According to DFT-LDA, the (100) surface of ScB2N3 [C2/m] (5.3 Å film) has a theoretical E_g of 0.0 eV. According to GGA-PBEsol, Al(Pb) in PbGe [F-43m, no. 216] (x_Al = 6.25%) has an average DOS within approximately ±0.4 eV of the Fermi level of 0.178 states/eV per atom. At the GGA-PBEsol level, a (0 0 1) slab of tetragonal palladium difluoride (slab thickness = 8.7 Å) shows an average DOS within approximately ±0.2 eV of the Fermi level of 0.802 states/eV per atom. According to HSE06@PBE, an ultrathin sheet of ordered Sn0.5Ge0.5Se has a CBM depth below vacuum of 3.1 eV. At the GGA-PBE level, a (1 1 0) slab of cubic aluminum monophosphide (slab thickness = 9.7 Å) shows a mean nearest-neighbour distance of 2.355 Å, a geometric slab thickness excluding atomic radii of 8.138 Å and a closest atom–atom distance of 2.330 Å. According to DFT-LDA, Al(Ni) (site 2 of 2) in Ni2CoRuSi8 [P2/m, no. 10] (sublattice concentration 1/4) has an average DOS within approximately ±0.4 eV of the Fermi level of 0.326 states/eV per atom. At the DFT-LDA level, Sn(Al) (site 1 of 5) in Al5Ga2As5Sb2 [Cm, no. 8] (sublattice concentration 1/15) (remark: doubtful: it includes the strain energy of another functional's geometry) shows a substitution energy of 1.4 eV. As measured, VO2 (P21/c) has a work function of 4.81 eV. According to r²SCAN, a (1 0 0) slab of rutile vanadium(IV) oxide [P42/mnm, no. 136] (slab thickness = 6.8 Å) has a workfunction of 6.0 eV. At the AM05 level, Zn2Mg2SSeTe2 [Pm, no. 6] shows an energy of mixing ΔE_mix (reference states: Mg4SSeTe2 and Zn4SSeTe2, both in space group Pm) of 22.18 meV per atom. At the DFT-LDA level, the (11-20) surface of RuIrCo [P3m1] (5.3 Å film) shows an average DOS within approximately ±0.2 eV of the Fermi level of 1.438 states/eV per atom, a spin polarization near the Fermi level of -5.13 % and a highest spin magnetic moment among all atomic sites of 1.450 μB. At the r²SCAN level, a sheet of MnP2SnSe4S2 (remark: doubtful: it includes the strain energy of another functional's geometry) shows a mixing energy relative to isostructural MnP2SnS6 and MnP2SnSe6 sheets of 1.058 meV per atom. According to GGA-PBE, a (11-20) slab of CuTi [P-6m2, no. 187] (slab thickness = 4.1 Å) has an average DOS within approximately ±0.2 eV of the Fermi level of 1.347 states/eV per atom. Measurements on BN (P63/mmc) find a formation enthalpy of -250 kJ/mol (298 K, NIST-JANAF thermochemical tables). At the rev-vdW-DF2 level, BN [P-6m2] shows a ΔH_f of -1.4 eV/atom. At the PBE+D3(BJ) level, a neutral Ga vacancy (site 1 of 2) in gamma-GaSe [R3m] (under +2% of biaxial strain in the (0001) plane, 28-atom cell) shows a mean outward relaxation of the nearest neighbours around the defect of 0.291 Å and a maximum atomic displacement in the host lattice of 1.492 Å. At the r²SCAN level, ordered Sn0.25Ge0.75 [P3m1, no. 156] shows a lattice parameter a of 4.162 Å and a c-axis lattice parameter of 6.883 Å. According to HSE06@PBE, MgCdSe2 [P3m1] has a theoretical E_g of 2.1 eV. At the HSE level, Bi(W) in 2H-tungsten(IV) selenide [P63/mmc, no. 194] (sublattice concentration 1/8) shows a highest spin magnetic moment among all atomic sites of 0.262 μB. At the PBE+D3(BJ) level, Mg2CaI6 [C2/m, no. 12] (remark: without LO-TO splitting) shows a maximum zone-center phonon frequency (no LO-TO splitting) of 247 1/cm. At the GGA-PBEsol level, neutral V(Hf) in HfAl3 (hafnium trialuminide) [C2/m, no. 12] (simulation box of 32 atoms) shows an average DOS within approximately ±0.4 eV of the Fermi level of 0.304 states/eV per atom. According to GGA-PBEsol, Ni3FeAg2O8 [R-3m, no. 166] has a density ρ of 6.566 g/cm^3, a mean nearest-neighbour distance of 1.938 Å, a lattice parameter a of 6.002 Å, a c-axis lattice parameter of 14.00 Å and an average distance d_avg from Ag to the 4 nearest atoms of 2.129 Å. According to MACE-MPA-0 (machine-learned potential), the (11-20) surface of In2AlPAs2 [P3m1] (4.2 Å film) has an E_surf of 0.5 J/m^2. As measured, bulk Sb2S3 (Pnma) has a band gap of 1.7 eV (0 K). At the HSE level, an ultrathin sheet of Sb2S3 (antimony(III) sulfide) [R-3m, no. 166] (2 monolayers) shows a theoretical E_g of 0.9 eV. At the r²SCAN level, a (1 1 0) slab of In2NiCo [P4/mmm, no. 123] (slab thickness = 6.6 Å) shows a net magnetization of 0.3 μ_B/atom. According to GGA-PBEsol, LiNa3BrCl3 [R3m, no. 160] (remark: doubtful) has a hole effective mass m_h* harmonically averaged over directions of 2.707 mₑ. According to r²SCAN, a (11-20) slab of AuPt [P-6m2, no. 187] (slab thickness = 9.7 Å) has a mean nearest-neighbour distance of 2.699 Å, a geometric slab thickness excluding atomic radii of 8.649 Å and a closest atom–atom distance of 2.620 Å. According to GGA-PBE, Te(Br) in Ti2NF2Br [Pmmm, no. 47] (x_Te = 25%) has an average DOS within approximately ±0.4 eV of the Fermi level of 0.353 states/eV per atom. According to DFT-LDA, a (11-20) slab of ordered AlP0.5Sb0.5 [P3m1, no. 156] (slab thickness = 6.1 Å) has a theoretical E_g (direct) of 0.879 eV. At the GGA-PBEsol level, a (0 0 1) slab of Ta3N5 (tritantalum pentanitride) [Cmcm, no. 63] (slab thickness = 10.2 Å) shows a mean nearest-neighbour distance of 1.950 Å, a geometric slab thickness excluding atomic radii of 9.025 Å and a closest atom–atom distance of 1.843 Å. According to HSE06@PBE, a (0 1 0) slab of AlGa4PAs4 [Cm, no. 8] (slab thickness = 6.0 Å) has a theoretical E_g (direct) of 1.350 eV. According to r²SCAN, a (1 0 0) slab of orthorhombic nickel monogermanide (slab thickness = 8.0 Å) has a workfunction of 4.8 eV. At the MACE-MPA-0 (machine-learned potential) level, Zn(Al) in AlCdTi4C2 [P-6m2, no. 187] (sublattice concentration 1/4) shows a substitution energy of 0.7 eV. At the r²SCAN level, Ag(Ni) (9-fold site) in Al5Ni2 [P63/mmc, no. 194] (sublattice concentration 1/8) shows a lattice parameter a of 7.905 Å, a c-axis lattice parameter of 7.394 Å, a doped-site bond distance d_avg, averaged over the 9 nearest neighbours of 2.581 Å and a change in average atomic volume of 3.329 %.